Task: estimate the r²SCAN result for interstitial H in Pd30Zn4As in Amm2.
Answer: E$_b$ of one added H atom 0.38 eV, volume occupied by a single inserted H atom 1.6 Å³ and H-induced change in net cell magnetic moment (one atom added) -2.11 Bohr magnetons

Task: estimate the r²SCAN result for Ca$_9$In$_3$O$_2$ in C2/m, monoclinic.
Answer: total magnetic moment per atom 0.03 Bohr magnetons per atom

Q: What does r2SCAN+rVV10 give for BaAs$_2$ in P2$_1$/c, monoclinic?
A: The elastic shear modulus is 19 GPa and the elastic modulus is 50 GPa.

Q: What does r²SCAN give for the (201) facet of TbCrSi in Pnma, orthorhombic?
A: The surface energy is 1.55 J/m2.

Task: estimate the the study of adsorption in HSE06+D4 (starting from r2SCAN's structures) result for the (001) facet of Hf$_3$TaSi$_6$As$_2$ in P-1, triclinic.
Answer: hydrogen adsorption energy E$_{ads}$ at the HSE06-D4 level -0.16 eV, adsorption energy E$_{ads}$ of OH calculated using HSE06 with the D4 dispersion correction 0.43 eV and ΔΔE_ads(H − OH) with the D4-corrected HSE06 hybrid functional -0.59 eV

Task: estimate the r²SCAN result for the (010) facet of ZnSiSe in Pmn2$_1$, orthorhombic.
Answer: surface energy 0.38 J/m2

Q: What does r²SCAN give for La$_2$Th$_2$CN$_3$ in R-3m, rhombohedral?
A: The ΔH$_f$ is -1.35 eV/atom.

Q: What does GGA-PBEsol give for the (113) facet of ZrPt$_5$Al in P4/mmm, tetragonal?
A: The workfunction is 5.01 eV.

Task: estimate the GGA-PBEsol result for La$_4$FeIr$_5$ in C2/m, monoclinic.
Answer: elastic shear modulus 25 GPa and elastic modulus 69 GPa

Task: estimate the r2SCAN+rVV10 result for NiSc7I12 in R-3.
Answer: K$_0$ 25 GPa

In experiments on TiSi2 (Fddd), the shear modulus is 116.9 GPa (single crystal, Hill average of Nakamura's measured elastic constants) and the Young's modulus is 260 GPa.
Task: estimate the r²SCAN result for C40 titanium disilicide.
Answer: elastic shear modulus 129 GPa and elastic modulus 301 GPa

Task: estimate the r²SCAN result for the (120) facet of Sc$_3$O$_4$ in Cmcm, orthorhombic.
Answer: surface energy 1.26 J/m2